Computed values

1. Ti4Si3Ge (Cmmm): LDA lattice constant a 7.191 Å, lattice constant b 8.404 Å, lattice constant c 3.745 Å, density 5.111 g/cm³, mean distance to the nearest neighbour 2.587 Å, shortest distance from Si to its first shell of neighbours 2.560 Å
2. Sn3S2Se4 (P3m1): PBE+D3(BJ) lattice constant a 3.778 Å, lattice constant c 17.79 Å, density 5.559 g/cm³, mean distance to the nearest neighbour 2.668 Å
3. Ag₆SiMoO₈ (R3): PBE lattice constant a 9.316 Å, lattice constant c 10.10 Å, density 5.902 g/cm³, mean distance to the nearest neighbour 1.895 Å
4. Zr₂HfS₆ (P-3m1): r2SCAN+D3(BJ) lattice constant a 3.653 Å, lattice constant c 17.54 Å, density 4.533 g/cm³, mean distance to the nearest neighbour 2.553 Å, shortest distance from S to its first shell of neighbours 2.541 Å, longest distance from S to its first shell of neighbours 2.559 Å
5. AlSc₂Y₃N₆ (P3m1), (0001) plane strained biaxially by -1%: PBE lattice constant a 3.268 Å, lattice constant c 16.12 Å, density 5.210 g/cm³, mean distance to the nearest neighbour 2.293 Å, shortest distance from Y to its first shell of neighbours 2.375 Å, longest distance from Y to its first shell of neighbours 2.388 Å
6. Pt₃SSe₅ (P3m1), (0001) plane strained biaxially by +3%: PBE+D3(BJ) lattice constant a 3.854 Å, lattice constant c 13.75 Å, density 9.505 g/cm³, mean distance to the nearest neighbour 2.529 Å, shortest distance from Pt to its first shell of neighbours 2.481 Å, longest distance from Pt to its first shell of neighbours 2.545 Å
7. CdPbSe₂ (P4/mmm): PBEsol lattice constant a 4.161 Å, lattice constant c 5.864 Å, density 7.809 g/cm³, mean distance to the nearest neighbour 2.932 Å
8. Mn₆SbCoO₁₂ (P1): PBE+U lattice constant a 6.521 Å, lattice constant b 6.521 Å, lattice constant c 6.568 Å
9. Ga₃P₂As (P3m1): PBEsol lattice constant a 3.898 Å, lattice constant c 9.552 Å, density 4.572 g/cm³, mean distance to the nearest neighbour 2.369 Å
10. GeSi₁₅ (Amm2): PBEsol lattice constant a 3.861 Å, lattice constant b 7.722 Å, lattice constant c 21.77 Å, density 2.527 g/cm³, mean distance to the nearest neighbour 2.357 Å
11. MgSnS₂ (P4mm), pressurized to 2 GPa: r2SCAN+rVV10 lattice constant a 4.840 Å, lattice constant c 11.82 Å, density 3.725 g/cm³, mean distance to the nearest neighbour 2.548 Å, mean distance from the Mg site to its 4 nearest neighbours 2.448 Å
12. AlGa₂N₃ (Cm), (001) plane strained biaxially by -1.5%: PBEsol lattice constant a 11.45 Å, lattice constant b 3.111 Å, lattice constant c 7.570 Å, density 5.314 g/cm³, mean distance to the nearest neighbour 1.903 Å, shortest distance from Ga to its first shell of neighbours 1.918 Å
13. VTi₃O₈ (Cm), (001) plane strained biaxially by -1%: PBE lattice constant a 10.31 Å, lattice constant b 3.779 Å, lattice constant c 7.646 Å, density 3.873 g/cm³, mean distance to the nearest neighbour 1.927 Å, shortest distance from Ti to its first shell of neighbours 1.920 Å
14. NaMnO2 (P-1): PBE lattice constant a 2.852 Å, lattice constant b 3.264 Å, lattice constant c 5.576 Å, density 4.054 g/cm³, mean distance to the nearest neighbour 2.030 Å [experimental value: NaMnO2 (β, Pmmn): density 4.2 g/cm³]
15. W₄S₅Se₃ (Cm): PBE+D3(BJ) lattice constant a 25.41 Å, lattice constant b 3.199 Å, lattice constant c 5.539 Å, density 8.557 g/cm³, mean distance to the nearest neighbour 2.439 Å, β of the conventional cell 102.6 °
16. ZnO, (0001) plane strained biaxially by +0.75%: PBE lattice constant a 3.312 Å, lattice constant c 5.268 Å, density 5.402 g/cm³, mean distance to the nearest neighbour 2.009 Å, shortest distance from Zn to its first shell of neighbours 2.009 Å, longest distance from Zn to its first shell of neighbours 2.016 Å [experimental value: unstrained ZnO (P63mc): a = 3.252, c = 5.203 Å; unstrained ZnO (hexagonal, P63mc): density 5.66 g/cm³]
17. TaScO₄ (Cmc2₁), uniaxial strain ε = +3% along [010]: r2SCAN lattice constant a 3.687 Å, lattice constant b 16.11 Å, lattice constant c 5.191 Å, density 6.245 g/cm³, mean distance to the nearest neighbour 1.953 Å, shortest distance from Sc to its first shell of neighbours 2.065 Å
18. FeMgO₃ (R-3), (0001) plane strained biaxially by +2%: PBE lattice constant a 5.053 Å, lattice constant c 13.53 Å, density 4.268 g/cm³, mean distance to the nearest neighbour 1.935 Å, shortest distance from Fe to its first shell of neighbours 1.907 Å, longest distance from Fe to its first shell of neighbours 1.913 Å
19. AlInPSb (Pmm2): PBEsol lattice constant a 4.205 Å, lattice constant b 4.272 Å, lattice constant c 6.007 Å, density 4.532 g/cm³, mean distance to the nearest neighbour 2.522 Å, shortest distance from P to its first shell of neighbours 2.437 Å
20. ZrYS₂ (R-3m), pressurized to 6 GPa: PBE lattice constant a 3.744 Å, lattice constant c 18.25 Å, density 5.492 g/cm³, mean distance to the nearest neighbour 2.625 Å
21. FeCrB₂ (I4₁md): PBE lattice constant a 2.930 Å, lattice constant c 15.36 Å, density 6.524 g/cm³, mean distance to the nearest neighbour 1.973 Å, shortest distance from Fe to its first shell of neighbours 2.148 Å, longest distance from Fe to its first shell of neighbours 2.226 Å
22. Ti₄CN₃ (Pm-3m), pressurized to 7.5 GPa: PBEsol lattice constant a 4.191 Å, density 5.540 g/cm³, mean distance to the nearest neighbour 2.095 Å, shortest distance from C to its first shell of neighbours 2.095 Å, longest distance from C to its first shell of neighbours 2.095 Å, change in volume -2.400 %
23. Ag₂Na₃Cl₅ (C2/m), uniaxial strain ε = +0.75% along [001]: PBE lattice constant a 13.12 Å, lattice constant b 4.017 Å, lattice constant c 9.864 Å, density 3.392 g/cm³, mean distance to the nearest neighbour 2.817 Å, shortest distance from Ag to its first shell of neighbours 2.816 Å
24. L12 PtFe₃ (Pm-3m): PBE lattice constant a 3.732 Å, density 11.58 g/cm³, mean distance to the nearest neighbour 2.639 Å, shortest distance from Pt to its first shell of neighbours 2.639 Å, longest distance from Pt to its first shell of neighbours 2.639 Å [experimental value: a = 3.727 Å]
25. Sn₃Ge₃Si₂ (P3m1): PBE lattice constant a 4.222 Å, lattice constant c 14.14 Å, density 4.793 g/cm³, mean distance to the nearest neighbour 2.560 Å, shortest distance from Sn to its first shell of neighbours 2.627 Å, longest distance from Sn to its first shell of neighbours 2.832 Å
26. GeSiCSn (Pmm2): PBEsol lattice constant a 3.145 Å, lattice constant b 4.027 Å, lattice constant c 5.679 Å, density 5.343 g/cm³, mean distance to the nearest neighbour 2.106 Å
27. YLu2ScO6 (R3), -1% biaxial strain in the (11-20) plane: r2SCAN lattice constant a 5.619 Å, lattice constant c 15.31 Å, density 6.845 g/cm³, mean distance to the nearest neighbour 2.141 Å, shortest distance from Y to its first shell of neighbours 2.175 Å, longest distance from Y to its first shell of neighbours 2.445 Å
28. ZrNbNi2 (Pm): r2SCAN lattice constant a 3.194 Å, lattice constant b 3.972 Å, lattice constant c 5.119 Å, density 8.094 g/cm³, mean distance to the nearest neighbour 2.568 Å, β of the conventional cell 107.7 °
29. SnHfS₂Se₂, 2D sheet: r2SCAN lattice constant a 3.713 Å, lattice constant b 6.556 Å, mean distance to the nearest neighbour 2.604 Å, height between the outermost atoms 3.191 Å
30. Ti₃NbO₈ (C2/m): PBE lattice constant a 9.413 Å, lattice constant b 5.982 Å, lattice constant c 4.707 Å, density 4.567 g/cm³, mean distance to the nearest neighbour 1.983 Å, β of the conventional cell 90.49 °
31. Ni₂Co₂SiGe (P3m1): PBEsol lattice constant a 3.900 Å, lattice constant c 4.937 Å, density 8.577 g/cm³, mean distance to the nearest neighbour 2.316 Å
32. LaTiO2S (P4/mmm), at 4 GPa: PBE lattice constant a 3.973 Å, lattice constant c 4.722 Å, density 5.590 g/cm³, mean distance to the nearest neighbour 2.226 Å, shortest distance from La to its first shell of neighbours 2.809 Å, longest distance from La to its first shell of neighbours 3.085 Å